DFT results

When PbI2 (R-3m) is measured, the volume is 41.84 Å³/atom (diffraction). Calculations on PbI2 (Cmce) with GGA-PBE yield an average volume per atom of 50.6 Å³ per atom. With r²SCAN+rVV10, we obtain for NbReO4Cl4 (Amm2) an average volume per atom of 20.8 Å³ per atom. Calculations on AlCr3O6 (R3) with r²SCAN+U yield an average volume per atom of 9.4 Å³ per atom. With r²SCAN+U, we obtain for Ca4NiO5 (Immm) an average volume per atom of 12.8 Å³ per atom. Calculations on K8Sb3 (P-3m1) with r²SCAN yield an average volume per atom of 41.2 Å³ per atom. Calculations on Cs2InBi (I4_1cd) with r²SCAN yield an average volume per atom of 48.6 Å³ per atom. Calculations on BiCoF6 (P-1) with r²SCAN+U yield an average volume per atom of 14.7 Å³ per atom. Calculations on ScCoAl4Si (P4/mmm) with r²SCAN yield an average volume per atom of 15.4 Å³ per atom. With r²SCAN, we obtain for Na2Li2SnO4 (Cmcm) an average volume per atom of 12.6 Å³ per atom. Calculations on LiMn3Se4 (I-42m) with r²SCAN yield an average volume per atom of 24.2 Å³ per atom. Calculations on Mn2Co3NiSi2 (Pn-3m) with r²SCAN yield an average volume per atom of 11.1 Å³ per atom. In the lab, Li2S (Fm-3m) shows a volume of 15.62 Å³/atom (diffraction). Calculations on Li2S (P-62m) with HSE06 yield an average volume per atom of 14.1 Å³ per atom. With r²SCAN+U, we obtain for ScCrO3 (Pnma) an average volume per atom of 10.0 Å³ per atom. Calculations on Mo2BrF5 (I4_1md) with r²SCAN+U yield an average volume per atom of 22.8 Å³ per atom. Calculations on Ag2BaSiS4 (I-42m) with r²SCAN+rVV10 yield an average volume per atom of 22.6 Å³ per atom. Calculations on BaSrRu2O6 (P4/mmm) with r²SCAN yield an average volume per atom of 12.6 Å³ per atom.